rhombohedral GaN4Sc2Y in #160
functional: HSE06
computed band gap: 1.50 eV

orthorhombic ordered BaMgSi0.5Ge0.5 in #26
functional: r²SCAN
atomic volume: 28.2 Å3/atom

orthorhombic C4Nb2TaW in #25, constrained to the TaWMo2C4 lattice
functional: PBEsol
electrical resistivity at 300 K: 36.7 μΩ-cm

K2SiF2Cl4 in C2/m
functional: PBEsol
atomic volume: 22.5 Å3/atom

orthorhombic ordered Sc0.25In0.5Al0.25N in #38, at p = 10 GPa
functional: HSE06
computed band gap: 2.60 eV

hexagonal barium bromide, uniaxial strain ∥ [1-100]: -3%
functional: PBEsol
remark: without LO-TO splitting
highest Γ-point phonon frequency: 145 cm⁻¹

hexagonal Cu5Pt in #189
functional: r²SCAN
electrical resistivity at 300 K: 3.7 μΩ-cm

rhombohedral F6PbPd in #148, (0001) in-plane biaxial strain of +2%, no out-of-plane cell relaxation
functional: r²SCAN
computed direct band gap: 2.315 eV

rhombohedral ordered CdS0.2Se0.8 in #160
functional: Stillinger-Weber (force field)
remark: without LO-TO splitting
highest Γ-point phonon frequency: 358 cm⁻¹

hexagonal chromium(II) sulfide (CrS) in #194
functional: MACE-MPA-0 (machine-learned potential)
remark: not the ground state
heat of formation: -0.47 eV atom⁻¹
expt.: CrS (monoclinic, C2/c): formation enthalpy -155.6 kJ/mol (298 K)

monoclinic GaIn2PSb2 in #8
functional: r²SCAN
computed band gap: 0.25 eV

monoclinic MgO2S4V2 in #8
functional: PBEsol
remark: doubtful: the cell and its end members may not have kept one structure
mixing energy relative to MgV2O6 and MgV2S6 in the C2/m structure: 61.14 meV/atom

orthorhombic AgCo2Zr2 in #71
functional: r²SCAN
near-EF spin polarization: -1.39 %
maximum local spin moment: 0.943 μB

GeZr2S3Se3 in P3m1
functional: HSE06
computed band gap: 0.52 eV

L12 FePd3 in #221
functional: LDA
remark: doubtful
⟨vF⟩: 2.452 10⁵ m/s

cubic F3InV in #221
functional: rMS-RPBEl
heat of formation: -2.08 eV atom⁻¹

tetragonal Hf2O8PbZr in #82
functional: SevenNet-l3i5 (machine-learned potential)
atomic volume: 11.9 Å3/atom

zincblende cadmium telluride in #216, uniaxial strain ∥ [110]: +4.5%
functional: r²SCAN
computed band gap: 1.02 eV
expt.: unstrained CdTe (zincblende, F-43m): band gap 1.43 eV (298 K)

orthorhombic silver(III) oxide (Ag2O3) in #43, uniaxial strain ∥ [001]: +1.5%
functional: SevenNet-l3i5+D3(BJ) (machine-learned potential)
atomic volume: 12.8 Å3/atom
expt.: unstrained Ag2O3 (Fdd2): volume 12.36 Å³/atom (diffraction)

monoclinic Br4LiNaSr in #8
functional: HSE06+BSE
binding energy of the lowest zero-momentum exciton: 0.645 eV
lowest bright exciton energy: 4.819 eV
n_BSE(589 nm): 1.866

tetragonal Ge2RuV5 in #115
functional: HSEsol
density of states within about 0.2 eV of the Fermi energy: 0.371 states/eV per atom

K2LaYO4 in P2/m, +3.38% shear strain between [010] and [001]
functional: vdW-DF3-opt2
strain energy Es: 2.120 meV/atom
τ_shear: 1.169 GPa

rhombohedral SiTi5 in #155
functional: PET-OMat-S (machine-learned potential)
atomic volume: 16.3 Å3/atom

monoclinic ordered Cs0.5Rb0.5H2P in #6
functional: PBEsol
remark: doubtful
directional harmonic mean hole mass ⟨1/mh*⟩⁻¹: 0.697 m₀

tetragonal AgC2Cs in #123
functional: r²SCAN
computed band gap: 2.61 eV

orthorhombic Al4As2NP in #38
functional: PBEsol
softest optical mode frequency at q = 0 (negative if unstable): 76.89 cm⁻¹

orthorhombic Ge2Li3Rh6Si in #71
functional: LDA
density of states within about 0.4 eV of the Fermi energy: 0.267 states/eV per atom

tetragonal AsBr5Rb2 in #107
functional: r2SCAN+D4
remark: without LO-TO splitting
highest Γ-point phonon frequency: 282 cm⁻¹

tetragonal Al2SeSi in #122
functional: r²SCAN
atomic volume: 23.4 Å3/atom

tetragonal ordered Mg0.5Zn0.5GeAs2 in #82
functional: PBEsol
vL (polycrystal): 4.671 km s⁻¹
isotropic aggregate VS: 2.551 km s⁻¹
Debye temperature from elastic constants: 295.8 K

tetragonal BCuS2 in #122
functional: r2SCAN+D3(BJ)
heat of formation: -0.52 eV atom⁻¹

trigonal Bi2CaMg2 in #164, (0001) in-plane biaxial strain of -0.75%
functional: PET-OMAD-S (machine-learned potential)
strain energy Es: 0.805 meV/atom
average in-plane stress (σxx + σyy)/2 (tensile > 0): -0.611 GPa